Computed values

InGa6Sb4As3 (R3m, rhombohedral); r2SCAN50; computed band gap: 1.3 eV
SnZn7S7Se (P3m1); PBEsol+D3(BJ); computed band gap: 0.3 eV
Sc2BiSbSe6 (Cm, monoclinic), +3% shear strain between [001] and [010]; HSE06+D3 (remark: doubtful: the k-points may have missed a band edge, or a crossing of bands); computed band gap: 1.4 eV
cesium sodium scandium chloride (P4/mmm, tetragonal), P4/mmm order with 67% unlike pairs; HSE; computed band gap: 4.8 eV
LaIr2In9 (P6/mmm); HSE; computed band gap: 0.0 eV
CH4N2Te (Pnma, orthorhombic); PBE0; computed band gap: 4.3 eV
InAl4P4Sb (R3m, rhombohedral), +2% biaxial strain in the (0001) plane; r²SCAN; computed band gap: 0.8 eV
silver tetrachloroaurate (C2/m, monoclinic), on the lattice of AgAuBr4; PBEsol+D3(BJ); computed band gap: 0.7 eV
CuGaO2 (Pna21), -2.4% biaxial strain in the (010) plane; DFT-LDA (remark: doubtful: the gap is so narrow that the bands may be crossed or inverted); computed band gap: 0.1 eV [expt.: unstrained CuGaO2 (Pna21): band gap = 1.47 eV (powder, diffuse reflectance absorption edge)]
LaBi (P4/mmm); DFT-LDA; computed band gap: 0.0 eV [expt.: LaBi (NaCl type, Fm-3m): band gap = 0 eV (a metal, no gap)]
potassium lead tantalum oxide KPbTa2O6 (Fm-3m, cubic), -1% uniaxial strain along [110]; OFR2; computed band gap: 0.0 eV
TiPt7 intermetallic (I4/mmm, tetragonal), +1% biaxial strain in the (001) plane; r²SCAN; computed band gap: 0.0 eV